Computed values

At the r2SCAN level, BaMn2N2 in Pnma shows a volume of 15.3 Å^3/atom.

According to r²SCANh, Sr<sub>2</sub>Pt<sub>3</sub>O<sub>8</sub> in R-3m, No. 166 has a volume of 14.2 Å^3/atom.

According to r2SCAN, indium suboxide in Cmcm, No. 63 has a volume of 21.3 Å^3/atom.

According to r2SCAN, ScRhB in Pbam, No. 55 has a volume of 12.9 Å^3/atom.

At the r2SCAN level, BaPd<sub>3</sub>Si<sub>5</sub> in C2/m, No. 12 shows a volume of 19.4 Å^3/atom.

At the r2SCAN level, Hf<sub>2</sub>V<sub>2</sub>Zn<sub>3</sub> in P6/mmm, No. 191 shows a volume of 15.9 Å^3/atom.

At the r²SCAN+rVV10 level, BiGaO<sub>3</sub> in Pcca, No. 54 shows a volume of 13.7 Å^3/atom.

According to r²SCAN+U, MgMnVO<sub>4</sub> in Imma, No. 74 has a volume of 10.9 Å^3/atom.

At the r²SCAN+U+rVV10 level, CuTaO<sub>3</sub> in R-3c, No. 167 shows a volume of 11.0 Å^3/atom.

According to PBEsol, Ca<sub>3</sub>NiSi<sub>6</sub> in P-3m1, No. 164 has a volume of 20.0 Å^3/atom.

According to r2SCAN, Ba<sub>3</sub>Mg<sub>4</sub>Cd<sub>2</sub>Bi<sub>6</sub> in C2/m, No. 12 has a volume of 34.4 Å^3/atom.

According to r2SCAN, NiAlGe<sub>2</sub> in I4/mmm, No. 139 has a volume of 16.0 Å^3/atom.

According to r2SCAN, antiperovskite AgMn₃N has a volume of 13.0 Å^3/atom. When it is measured, the volume is 12.99 Å³/atom (diffraction).

According to r2SCAN, Na2CdSiO4 in Pc has a volume of 13.7 Å^3/atom.

According to r2SCAN, Ca<sub>2</sub>MgO<sub>3</sub> in Cmcm, No. 63 (spin-unpolarized) has a volume of 12.5 Å^3/atom.

At the r²SCAN+rVV10 level, ZnHfRuO<sub>6</sub> in P2<sub>1</sub>2<sub>1</sub>2<sub>1</sub>, No. 19 shows a volume of 11.1 Å^3/atom.

According to r2SCAN, La<sub>2</sub>HfO<sub>4</sub> in P6<sub>3</sub>/mmc, No. 194 has a volume of 15.9 Å^3/atom.

At the HSE06 level, KGaTe2 in I-42d shows a volume of 37.0 Å^3/atom.

According to r²SCAN+rVV10, SnW<sub>2</sub>Se<sub>6</sub> in R-3m, No. 166 has a volume of 23.7 Å^3/atom.

According to r²SCAN+rVV10, NiScAlS<sub>4</sub> in Cmc2<sub>1</sub>, No. 36 has a volume of 18.8 Å^3/atom.

According to r²SCAN+rVV10, Ti2AuZnSb3 in P3m1 has a volume of 21.6 Å^3/atom.

At the r2SCAN level, chi-WCo<sub>3</sub> shows a volume of 11.5 Å^3/atom. When it is measured, the volume is 11.69 Å³/atom (diffraction).

At the r²SCAN+rVV10 level, YReNSeF2 in P-1 shows a volume of 16.3 Å^3/atom.

At the r2SCAN level, BaNi in P6<sub>3</sub>/mmc, No. 194 shows a volume of 32.8 Å^3/atom.

At the r2SCAN level, VCu2Zn in Pmma shows a volume of 12.4 Å^3/atom.

According to r2SCAN, Ta<sub>2</sub>RuSi in P4<sub>2</sub>/n, No. 86 has a volume of 15.6 Å^3/atom.

According to r2SCAN, SrHfPtAu2 in P3m1 has a volume of 22.6 Å^3/atom.

At the r²SCAN+rVV10 level, NiScSe in P-3m1, No. 164 shows a volume of 20.6 Å^3/atom.

At the r2SCAN level, Zr<sub>3</sub>Mn<sub>3</sub>GaSn<sub>4</sub> in P6<sub>3</sub>/mmc, No. 194 shows a volume of 19.5 Å^3/atom.

At the r²SCAN+rVV10 level, MgAuScSiS<sub>4</sub> in Pnnm, No. 58 shows a volume of 25.3 Å^3/atom.

At the r2SCAN level, AgInCr<sub>4</sub>Se<sub>8</sub> in F-43m, No. 216 shows a volume of 22.4 Å^3/atom.

According to r2SCAN, InTi<sub>4</sub>N<sub>5</sub> in P-3m1, No. 164 has a volume of 10.5 Å^3/atom.